Crystal, Symmetry, Case, Method, Remark, Result, experiment
Y₂ZrSiO₇, Cm, -, GGA-PBE, doubtful, orientationally averaged effective hole mass (harmonic average) 5.158 m0, -
cadmium selenogallate (CdGa₂Se₄), Fmm2, -, HSE06@PBE, -, calculated band-gap energy 1.78 eV, "CdGa2Se4 (I-4): band gap 2.43 eV (single crystal, photoelectric measurements)"
Ta8C5, R-3m, -, GGA-PBEsol, doubtful: it includes the strain energy of another functional's geometry, formation enthalpy -0.61 eV/atom, -
C, Fd-3m, +4.5% uniaxial strain along [001], r²SCAN, -, cell volume per atom 5.9 A^3/atom, "unstrained C (Fd-3m): volume 5.67 Å³/atom (303 K, diffraction)"
beta-CuPd, -, -1% biaxial strain in the (001) plane, revPBE, -, ⟨vF⟩ 3.710 10⁵ m/s; E_strained − E_unstrained 0.923 meV/atom, -
TaMoPt4Si6, Pm, -, GGA-PBE, -, cell volume per atom 15.2 A^3/atom, -
defect chalcopyrite zinc selenogallate, I4̄, -, r²SCAN, -, formation enthalpy -0.77 eV/atom, -
magnesium scandium sulfide thiospinel, -, started as I-42d, r²SCAN, -, formation enthalpy -2.07 eV/atom, -
SnGeSb4Te8, -, "sheet, +2% uniaxial strain along a shortest lattice vector, other dimensions held", rev-vdW-DF2, -, calculated band-gap energy 0.47 eV, -
CdGe2I6, P-3m1, +2% biaxial strain in the (0001) plane, rev-vdW-DF2, doubtful, orientationally averaged effective hole mass (harmonic average) 1.281 m0, -
GeBi₃SbS₇, P3m1, -, HSE03, -, calculated band-gap energy 0.91 eV, -
niobium vanadium carbide NbVC, P3m1, +3% biaxial strain in the (11-20) plane, GGA-PBEsol, -, cell volume per atom 12.8 A^3/atom, -
HfNb3O8, C2/m, -, PET-OMat-S (machine-learned potential), without LO-TO splitting, highest optical phonon frequency at Γ 666 cm^-1, -
Pt8GeSi7, Pm, -, GGA-PBEsol, -, minimum distance from Ge to its nearest neighbors 2.501 Å; maximum first-shell bond length around germanium 2.906 Å, -
PbSc2TiO6, R32, -, HSE, -, calculated band-gap energy 2.55 eV, -
potassium europium silver arsenide KEuAg₂As₂, P3̄m1, -, PET-OMat-S (machine-learned potential), without LO-TO splitting, highest optical phonon frequency at Γ 174 cm^-1, -
CuBiSeCl₂, Cmcm, on the lattice of CuBiSCl2, optB88-vdW, -, CBM effective mass 0.35 m0, -
CuGa₂GeN₄, P6̄m2, -, GGA-PBEsol, -, D_calc 6.324 g/cm³; mean distance to the closest neighbouring atom 1.911 Å; unit-cell parameter a 3.239 Å; lattice parameter c 9.583 Å; average distance from the Ge site to its 5 nearest neighbors 1.972 Å, -
Zr3Mo3Si2, R32, "+2% biaxial strain in the (0001) plane, other dimensions held", GGA-PBE, -, density of electronic states g(E) within roughly 0.2 eV on either side of the Fermi level 1.066 states/eV per atom, -
alpha-cobalt sulphate, -, -2.4% biaxial strain in the (100) plane, GGA-PBE, -, cell volume per atom 11.2 A^3/atom, unstrained CoSO4 (Pnma): volume 11.45 Å³/atom (diffraction)
titanium iridium silicide Ti₃IrSi₄, Pm, -1.6% biaxial strain in the (001) plane, GGA-PBEsol, -, density of electronic states g(E) within roughly 0.2 eV on either side of the Fermi level 0.583 states/eV per atom; E_strained − E_unstrained 5.823 meV/atom; mean in-plane stress σ∥ (positive = tensile) -3.970 GPa, -
gallium aluminum phosphide Ga₅AlP₆, C222, +1.2% biaxial strain in the (001) plane, GFN1-xTB (tight binding), -, E_strained − E_unstrained 2.047 meV/atom; mean in-plane stress σ∥ (positive = tensile) 1.216 GPa, -
RuCoCuAl₃ intermetallic, Amm2, -2.4% uniaxial strain along [100], GGA-PBE, -, cell volume per atom 12.8 A^3/atom, -
Nb₂RuCo₃ intermetallic, P6₃/mmc, -, r²SCAN, -, calculated band-gap energy 0.00 eV, -
ordered Mg₀.₅Zn₀.₅O, Pmc2₁, +0.8% uniaxial strain along [100], rigid-ion Morse (force field), without LO-TO splitting, highest optical phonon frequency at Γ 639 cm^-1, -
Ta6CN5, P2/m, -, PET-MAD-S 1.6 (machine-learned potential), -, lowest zone-centre optic mode frequency (negative when imaginary) -242.7 cm^-1, -
FePb₂ intermetallic, P4₂/mnm, -, PET-OMat-S (machine-learned potential), -, Voigt–Reuss–Hill shear modulus 32.90 GPa; VRH Young's modulus 86.05 GPa; VRH Poisson's ratio 0.308; polycrystalline longitudinal sound velocity 3.324 km/s; transverse wave speed cT in a polycrystalline solid 1.751 km/s; Debye characteristic temperature from elastic data 201.3 K, -
MgZn3Se4, P3m1, -, WC, -, calculated minimum direct energy gap 1.373 eV, -
indium sulphide (In₂S₃), R3̄m, +1% uniaxial strain along [1-100], DFT-LDA, -, E_strained − E_unstrained 0.674 meV/atom; applied uniaxial stress (σ > 0 for tension) 1.012 GPa, -
cubic aluminium nitride, F4̄3m, +0.75% biaxial strain in the (111) plane, GGA-PBEsol, -, lowest zone-centre optic mode frequency (negative when imaginary) 637.9 cm^-1; ⟨ε∞⟩ 4.662; directionally averaged long-wavelength refractive index 2.159; double refraction (ne − no) -0.007, "unstrained AlN (wurtzite, P63mc): refractive index 2.15 (300 K, infrared); unstrained AlN (zinc blende, F-43m): electronic permittivity 4.2"
hafnium molybdenum nitride HfMoN₂, P6̄m2, -0.75% biaxial strain in the (0001) plane, GGA-PBEsol, -, ε⊥ (normal to the (0001) plane) 0.669 %, -
TaMo intermetallic, Pm3̄m, +0.5% biaxial strain in the (111) plane, vdW-DF-cx, -, lowest zone-centre optic mode frequency (negative when imaginary) 224.4 cm^-1, -